| Crystal | Space group | System | Method | Remark | Result | expt. |
|---|---|---|---|---|---|---|
| ordered K0.5Na0.5InTe2 | I-4, no. 82 | - | HSE | - | calculated band gap 1.74 eV | - |
| mercury bromide (HgBr2) | P-3m1, no. 164 | - | HSE | - | calculated band gap 2.63 eV | HgBr2 (Cmc21): band gap 3.6 eV |
| TlSbP2Se6 | P-31c | - | r²SCAN+rVV10 | - | net magnetic moment 0.00 μB/atom | - |
| intermetallic Zr6Co23 | Fm-3m, no. 225 | - | r²SCAN | - | volume 13.1 Å³/atom | volume 13.17 Å³/atom (diffraction) |
| quadruple perovskite Fe4Cu3DyO12 | - | - | r²SCAN+U | - | formation energy -1.62 eV/atom | - |
| manganese iron gallium nitride (Mn2Fe2GaN5) | C2, no. 5 | - | r²SCAN | the magnetic order is undecided | net magnetic moment 0.00 μB/atom | - |
| manganese iron oxide (MnFeO3) | Cc, no. 9 | - | a study of an altermagnet's splitting in HSE06 (with r²SCAN+U's k-mesh correction) | from a coarse k-mesh | mean altermagnetic splitting in HSE06 0.059 eV | - |
| monazite-type SrSeO4 | - | - | DD-r²SCANH with spin-orbit coupling | - | calculated band gap 8.15 eV | - |
| defect chalcopyrite Al2HgTe4 | - | - | HSE06 with spin-orbit coupling | - | calculated band gap 1.66 eV | - |
| sodium manganese ruthenium bromide (NaMnRuBr6) | P312, no. 149 | - | r²SCAN+U+rVV10 | the magnetic order is undecided | largest atomic moment 4.53 μB; magnetisation 0.00 T; lead of parallel spins over the best other order -1 meV per magnetic atom | - |
| TiGeO3 | R-3, no. 148 | - | r²SCAN+rVV10 | - | calculated band gap 1.23 eV | - |
| cesium cobalt niobium oxide (CsCo2NbO6) | C2/m, no. 12 | - | r²SCAN+rVV10 | - | net magnetic moment 0.00 μB/atom | - |
| MnBaON | P4/nmm, no. 129 | compare: mixture | PBE against the same mixture | - | energy in PBE above the mixture of its competing phases 12 meV per atom | - |
| gadolinium niobium telluride (GdNb3Te6) | Cm, no. 8 | - | r²SCAN | - | volume 29.0 Å³/atom | - |
| SrNi(CN)2 | R-3m | - | r²SCAN | - | net magnetic moment 0.00 μB/atom | - |
| intermetallic CoRh | P63/mmc, no. 194 | - | GGA-PBEsol | - | formation energy 0.07 eV/atom | - |
| KNaMn2O4 | Pm | - | r²SCAN+U | - | largest atomic moment 3.33 μB; magnetisation 0.00 T; lead of parallel spins over the best other order -53 meV per magnetic atom | - |
| Hg2NaAsBr2 | I-42d, no. 122 | - | r²SCAN+rVV10 | - | formation energy -0.72 eV/atom | - |
| VO2 | P6122 | - | r²SCAN+U | - | largest atomic moment 0.82 μB; magnetisation 0.16 T; size of the spin polarisation at Fermi level 100 %; lead of parallel spins over the best other order 80 meV per magnetic atom | - |
| iron osmium oxide (FeOs2O6) | C2, no. 5 | - | r²SCAN+U | - | bulk modulus 250 GPa | - |
| Mn4Ni4PtGa | R-3m | - | r²SCAN | - | net magnetic moment 1.92 μB/atom | - |
| BaMnTeO6 | Imma | - | r²SCAN+U | - | density 5.71 g/cm³; energy above competing phases 96 meV/atom | - |
| iron fluoride (Fe5F12) | Cmmm, no. 65 | - | r²SCAN+U | the magnetic order is undecided | largest atomic moment 4.03 μB; magnetisation 0.32 T; lead of parallel spins over the best other order -36 meV per magnetic atom | - |
| ytterbium tantalum telluride (YbTa2Te4) | Pmm2, no. 25 | - | r²SCAN+rVV10 | - | calculated band gap 0.20 eV | - |